compound; symmetry; case; measured; theory; remark; result
Sn2AsS; R-3m; -; -; LDA; doubtful; mean magnitude of the group velocity on the Fermi surface 6.905 10⁵ m/s
zinc-blende MgSe; -; -; -; r2SCAN; without LO-TO splitting; highest Γ-point phonon frequency 272 1/cm
SiO2; P-3m1; -; SiO2 (P3121): volume = 12.62 Å³/atom (diffraction); LDA; -; volume per atom 9.0 Å³/atom
Pt7Cu; Fm-3m; -; -; AM05; doubtful; N(E) within ~0.2 eV of E_F 1.246 states/eV per atom
half-Heusler TiPtGe; F-43m; +2% uniaxial strain along [111]; -; rMS-RPBEl; -; volume per atom 17.7 Å³/atom
Ag5ScF8; C2/m; -; -; PBEsol; -; bulk modulus K 44 GPa
ScPt2Al3; P6/mmm; in the YPt2Al3 lattice; -; PBEsol; -; calculated electronic band gap 0.00 eV
BaGaAlS4; P4/nbm; -; -; HSE06; -; volume per atom 26.0 Å³/atom